Calculated properties

NaCuZrSe3 in Pnma; hybrid DFT (HSE06); computed least direct gap 1.04 eV [expt.: band gap 1.0 eV (powder, diffuse reflectance)]
Ag2ZnGeS4 in I-42m; hybrid DFT (HSE06); computed least direct gap 1.75 eV [expt.: band gap 2.5 eV (tetragonal)]
defect chalcopyrite Ga2MgSe4; hybrid DFT (HSE06); computed least direct gap 2.97 eV; computed band gap with spin-orbit coupling 2.83 eV [expt.: band gap 2.96 eV (defect chalcopyrite-like, tetragonal, powder, 300 K, UV-Vis-NIR diffuse reflectance)]
AlIn2N3 in Cmc2_1, orthorhombic; hybrid DFT (HSE06); computed least direct gap 2.06 eV; computed band gap with spin-orbit coupling 2.06 eV
orthorhombic O3PbSr; hybrid DFT (HSE06); computed least direct gap 1.41 eV; density 7.82 g/cm³; energy above competing phases -8 meV/atom [expt.: band gap 1.76 eV (optical), density 7.828 g/cm³ (perovskite, from unit-cell volume)]
MgN2Ti in R-3m, rhombohedral, spin-restricted; DFT (r2SCAN); computed least direct gap 1.72 eV
As4Ga2Sr3 in C2/c, monoclinic; DFT (LDA); computed least direct gap 0.73 eV; computed band gap with spin-orbit coupling 0.58 eV
RbGeIO6 in P312; hybrid DFT (HSE06); computed least direct gap 4.86 eV; computed band gap with spin-orbit coupling 4.75 eV; density 4.47 g/cm³; energy above competing phases 16 meV/atom